First-principles data

Crystal	Symmetry	System	Method	Remark	Result	expt.
ZrV2C	Cmcm	-	r²SCAN	-	DOS within ~0.2 eV of E_F 0.692 states/eV per atom	-
Co2NiIn2	R3m	-	PET-OMat-S (machine-learned potential)	-	cell volume per atom 14.9 Å3/atom	-
Cs2Rb2KCuSb2	R-3m	-1% (10-10) biaxial strain	r²SCAN	-	electron effective mass m* 0.22 m_e	-
MnAu3Mg	P2_1/m	-	PBEsol	-	E_f -0.26 eV per atom	-
VSnPtSe6	Cm	spins ferromagnetic	HSE12	-	net magnetization 0.16 μB per atom	-
Ti5Co4Al	P4/mmm	-	r²SCAN	doubtful: it relaxed to a cell whose proportions differ from the given one's by over 8%	DOS within ~0.2 eV of E_F 0.538 states/eV per atom; electron spin polarization in an energy window around E_F 62.00 %; largest atomic spin magnetic moment 1.464 μ_B	-
TiNb15	Pm-3m	-	r2SCAN+D3(BJ)-ATM	-	DOS within ~0.4 eV of E_F 1.397 states/eV per atom	-
Ti5C4O	R-3m	-	MACE-MPA-0 (machine-learned potential)	-	second-order elastic constant C44 155.1 GPa; Poisson's ratio (Hill) 0.222; longitudinal sound velocity v_l (polycrystalline) 9.659 km/s; polycrystalline transverse sound velocity 5.771 km/s; Debye temperature from elastic constants 878.3 K	-
FeCo2Ni5	Cmmm	-	BEEF-vdW	doubtful: it includes the strain energy of another functional's geometry	E_f 0.01 eV per atom	-
A-type scandium oxide	-	-	CHGNet 0.3.0 (machine-learned potential)	-	cell volume per atom 11.3 Å3/atom	Sc2O3 (Ia-3): volume 11.80 Å³/atom (diffraction)
Co8ZnInAl6	Fmmm	-	MACE-MPA-0 (machine-learned potential)	-	isotropic shear modulus μ (Hill approximation) 99.28 GPa; E_Hill 250.6 GPa; Poisson's ratio (Hill) 0.262; longitudinal sound velocity v_l (polycrystalline) 6.643 km/s; polycrystalline transverse sound velocity 3.772 km/s; Debye temperature from elastic constants 543.9 K	-
W3GaC2	P63/mmc	-	PET-OMat-S (machine-learned potential)	-	E_f 0.12 eV per atom	-
Zn2PN3	Cmc21	+2.4% uniaxial strain along [100]	r²SCAN	-	cell volume per atom 10.6 Å3/atom	-
zinc-blende cadmium sulfide	F-43m	-	r²SCAN	-	theoretical density 4.711 g/cm3; average nearest-neighbor distance 2.548 Å; unit-cell parameter a 5.884 Å; ⟨d_NN⟩ (S site, 4-fold coordination) 2.548 Å	density 4.82 g/cm³ (cubic), a = 5.825 Å (cubic, 300 K)
Cs3K2AuBi2	R-3m	-	PBEsol	-	electron effective mass m* 0.15 m_e	-
CuAl2S3I	Cm	-	TASK	-	electron effective mass m* 0.57 m_e	-
Na2TlScCl6	P4/mmm	-	PET-OMAD-S (machine-learned potential)	-	lowest zone-center optical phonon frequency (negative if imaginary) -149.8 cm^-1	-
SrMnInP	P4/nmm	-	PBEsol	-	DOS within ~0.2 eV of E_F 0.751 states/eV per atom; electron spin polarization in an energy window around E_F -44.63 %; largest atomic spin magnetic moment 0.950 μ_B	-
MgTiCl6	P-3	-	evGW0@r2SCAN	-	computed band-gap energy 4.75 eV	-
MnS	P42/mnm	at 10 GPa	PBEsol	-	relative volume change -19.71 %	-
InGa3Al4N8	P3m1	+0.75% uniaxial strain parallel to [0001]	r²SCAN	-	hole effective mass (harmonic mean over directions) 0.805 m_e; E_strain 0.724 meV atom⁻¹; uniaxial stress (+ tensile, − compressive) 2.647 GPa	-
TiIr	P4/mmm	-1.6% uniaxial strain parallel to [110]	MN15-L	-	DOS within ~0.2 eV of E_F 0.918 states/eV per atom; mean Fermi speed 4.480 10⁵ m/s	-
Na2AlScTe4	P2/m	-	PBEsol	-	isotropic shear modulus μ (Hill approximation) 20.07 GPa; E_Hill 50.73 GPa; Poisson's ratio (Hill) 0.264; longitudinal sound velocity v_l (polycrystalline) 3.632 km/s; polycrystalline transverse sound velocity 2.057 km/s; Debye temperature from elastic constants 225.6 K	-
MgTiCdGa	Pmmm	-	PBEsol	-	polycrystalline transverse sound velocity 2.942 km/s; Debye temperature from elastic constants 375.2 K	-